First-principles data

Compound  Symmetry  expt.  Functional  Magnetic moment per atom [μB/atom]
ilmenite-type ZnGeO₃  R-3  -  rev-vdW-DF2  0.00
hexagonal GdO₃H₃  -  saturation moment per atom 0.9986 μB (powder, in a saturating field, 2 K, SQUID magnetisation)  DFT (r2SCAN)  0.00